When Ta2MoO8 (space group Cmm2) is calculated with DFT (PBEsol), the harmonic mean of the directional hole effective masses is 2.395 m_e and the median ħω of optical transitions is 4.924 eV.
When Zn2Sn2BiAsSb2 (space group P1) (uniaxially strained by +1.2% along [001]) is calculated with DFT (PBEsol), the maximum first-shell Sn–neighbour separation r_max is 2.897 Å and the ⟨ε_⊥⟩ is -0.336 %.
We ran HISS on MgTi2Pt9 (space group P4/mmm) and found that its density of electronic states g(E) within roughly 0.4 eV on either side of the Fermi level is 0.376 states/eV per atom.
We ran DFT (PBEsol) on CoIn2PbO6 (space group R3) and found that its density of electronic states g(E) within roughly 0.2 eV on either side of the Fermi level is 0.495 states/eV per atom, its spin polarisation in the vicinity of the Fermi level is -90.84 % and its largest atomic spin magnetic moment is 2.596 Bohr magnetons.
When Sr2RuZnO6 (space group I4/m) is calculated with HISS, the magnetic moment is 0.20 μB per atom.
When InGa3PBi3 (space group Pmm2) is calculated with DFT (r2SCAN), the cell volume per atom is 30.1 A^3/atom.
When Sb4SeS2 (space group R-3m) is calculated with rVV10, the elastic stiffness coefficient c44 is 26.29 GPa and the ν_H is 0.276.
When unstrained Al2Cu (θ, tetragonal, I4/mcm) is measured, the density is 4.34 g/cm³. When unstrained Al2Cu (tetragonal, I4/mcm) is measured, a = 6.052, c = 4.878 Å. We ran DFT (r2SCAN) on theta-Al2Cu (space group I4/mcm) (uniaxially strained by -2.25% along [100]) and found that its unit-cell edge length c is 4.845 Å, its density ρ is 4.558 g cm⁻³, its mean nearest-neighbour distance is 2.500 Å, its shortest Cu–neighbor distance in the first coordination shell is 2.423 Å, its maximum first-shell Cu–neighbour separation r_max is 2.545 Å and its ⟨ε_⊥⟩ is 0.690 %.
When Ca2Co3Cd (space group R-3m) (moments aligned in the same direction) is calculated with WC, the density of electronic states g(E) within roughly 0.2 eV on either side of the Fermi level is 0.725 states/eV per atom, the spin polarisation in the vicinity of the Fermi level is -41.73 % and the largest atomic spin magnetic moment is 1.312 Bohr magnetons.
We ran DFT (r2SCAN) on Cd2Zn4S2TeSe3 (space group Cm) (under uniaxial strain of +2% in the [001] direction, other dimensions fixed) and found that its harmonic mean of the directional hole effective masses is 0.297 m_e, its energy relative to the unstrained structure is 2.640 meV per atom and its axial stress under uniaxial loading (tensile positive) is 1.900 GPa.
We ran rev-vdW-DF2 on C14H14B2N2O12Pt (space group P-1) (at 3 GPa) and found that its calculated E_gap is 1.27 eV.
When ZrSnPtS6 (space group P-31c) is calculated with SCAN+rVV10, the cell volume per atom is 22.1 A^3/atom.
When Mg2TeO5 (space group Cmcm) is calculated with DFT (PBEsol) (remark: doubtful: two programs disagree under PBEsol), the absorption edge at α = 10 μm⁻¹ is 3.819 eV, the real refractive index (589 nm) is 1.961 and the real refractive index (193 nm) is 2.019.
We ran r2SCAN+SOC on Ba2IrO6 (space group Fm-3m) (+4.5% biaxial strain parallel to (110), zero out-of-plane strain) and found that its density of electronic states g(E) within roughly 0.2 eV on either side of the Fermi level is 0.689 states/eV per atom, its energy relative to the unstrained structure is 24.22 meV per atom and its avg. in-plane stress (+ = tension) is 5.017 GPa.
When VSnO2 (space group R-3m) is calculated with HISS, the cell volume per atom is 13.5 A^3/atom.
When Y4AuAsSe2 (space group P2/m) (uniaxially strained by +1.6% along [010]) is calculated with SevenNet-l3i5 (machine-learned potential), the cell volume per atom is 25.4 A^3/atom.
When YNiAl3 (space group Pnma) (uniaxially strained by +1.5% along [010]) is calculated with DFT (r2SCAN), the cell volume per atom is 17.5 A^3/atom.
When Ca2BiI (space group R-3m) (in the Sr2BiI lattice) is calculated with GW (G₀W₀@HSE06), the calculated E_g^dir is 2.014 eV.
When Hf2MnCdC (space group P4/mmm) is calculated with DFT (LDA), the density of electronic states g(E) within roughly 0.4 eV on either side of the Fermi level is 0.592 states/eV per atom.
We ran HLE16 on GaBr2I (space group C2/m) (at 4 GPa) (remark: doubtful) and found that its electron effective mass m* is 3.20 m_e.
We ran DFT (PBEsol) on AgSn2Bi (space group P21/m) and found that its cell volume per atom is 25.0 A^3/atom.
When Ag10Te4SeS (space group C2) is calculated with DFT (PBEsol), the calculated E_gap is 0.00 eV.
We ran DFT (PBEsol) on a sheet of InTe and found that its ionization energy is 5.48 eV.
We ran DFT (PBEsol) on kyanite (Al2SiO5) (space group P-1) (-3.6% biaxial strain in the (100) plane, other dimensions held) and found that its harmonic mean of the directional hole effective masses is 1.957 m_e, its energy relative to the unstrained structure is 37.80 meV per atom and its avg. in-plane stress (+ = tension) is -18.95 GPa.
When Hf2Zr3N4 (space group P-3m1) (+3% biaxial strain in the (0001) plane) is calculated with r2SCAN-L, the energy relative to the unstrained structure is 29.10 meV per atom and the avg. in-plane stress (+ = tension) is 11.47 GPa.
When C6H8O4 (P1) at ambient pressure is measured, the volume is 9.21 Å³/atom (293 K, diffraction). When C6H8O4 (space group P1) (at 1 GPa) is calculated with HSE06+D3, the cell volume per atom is 8.3 A^3/atom.
When AgPd7Al8 (space group Cm) is calculated with DFT (PBEsol), the ΔH_f is -0.66 eV per atom.
When Pt2Pd8MgInGe2 (space group I4/mmm) (+3.6% biaxial strain in the (001) plane) is calculated with SevenNet-l3i5 (machine-learned potential), the energy relative to the unstrained structure is 13.20 meV per atom and the avg. in-plane stress (+ = tension) is 3.289 GPa.
When PtMoO4 (space group P2/c) is calculated with DFT (LDA), the density of electronic states g(E) within roughly 0.4 eV on either side of the Fermi level is 0.409 states/eV per atom.
We ran WC on AlWTiHf2N5 (space group Imm2) and found that its density of electronic states g(E) within roughly 0.2 eV on either side of the Fermi level is 0.371 states/eV per atom.
We ran hybrid DFT (HSE06) on Rh4Pt6Ni2CuAu3 (space group P1) and found that its density of electronic states g(E) within roughly 0.4 eV on either side of the Fermi level is 0.456 states/eV per atom, its spin polarisation in the vicinity of the Fermi level is -40.80 % and its largest atomic spin magnetic moment is 1.316 Bohr magnetons.
We ran r2SCAN+rVV10 on CrIBr2 (space group C2) (non-spin-polarized) and found that its a is 6.422 Å, its cell length b is 10.29 Å, its unit-cell edge length c is 6.708 Å, its density ρ is 5.314 g cm⁻³ and its mean nearest-neighbour distance is 2.458 Å.